[PBEsol] Nb2O5 (Pbam), +1% uniaxial strain along [010]: orientationally averaged effective hole mass (harmonic average) = 4.387 m₀, strain energy E_s = 0.130 meV per atom, stress along the uniaxial loading direction (positive for tension) = 0.271 GPa
[PBEsol+U] ilmenite-type MnSnO3 (R-3), at 9 GPa: total magnetic moment per atom = 0.0 Bohr magnetons per atom
[PBE] rocksalt TaC (remark: without LO-TO splitting): highest-frequency Γ mode without LO–TO splitting = 539 cm-1
[LDA] antiferrodistortive SrTiO3, -3% biaxial strain in the (001) plane: frequency of the lowest Γ-point optical mode (negative values denote imaginary frequencies) = -125.5 cm-1
[PBE] Ga4Al4N7As (Pm), at 3 GPa: average DOS within approximately ±0.4 eV of the Fermi level = 0.054 states/eV per atom
[PBE] LaY2LuO6 (Cm): unit cell dimension a = 13.48 Å, b lattice parameter = 3.545 Å, c-axis lattice parameter = 6.760 Å, crystallographic density D_x = 6.734 g/cc, average nearest-neighbour interatomic distance = 2.241 Å, conventional unit-cell parameter β = 116.2 degrees
[PET-OMAD-S (machine-learned potential)] scheelite-type AgTcO4, +1% uniaxial strain along [001]: V/N = 13 Å3/atom [experiment: unstrained AgTcO4 (I41/a): volume 13.84 Å³/atom (100 K, diffraction)]
[PBEsol] GeSi2N4 (Pm), +3% biaxial strain in the (001) plane, other dimensions held: orientationally averaged effective hole mass (harmonic average) = 1.105 m₀, strain energy E_s = 30.47 meV per atom, mean biaxial stress (tension positive) = 14.07 GPa
[PBEsol] MgCdSnGeO6 (R3), +1.5% biaxial strain in the (0001) plane: V/N = 11 Å3/atom
[PET-OMAD-S+D3(BJ) (machine-learned potential)] 3R-MoS2 (R3m), +2.4% uniaxial strain along [11-20], other dimensions held: strain energy E_s = 6.791 meV per atom, stress along the uniaxial loading direction (positive for tension) = 5.568 GPa
[MACE-MPA-0 (machine-learned potential)] InAlO3 (Cm), +2% biaxial strain in the (010) plane: V/N = 12 Å3/atom
[PBE] CoNiSn (P3m1): computed band gap E_g = 0.0 eV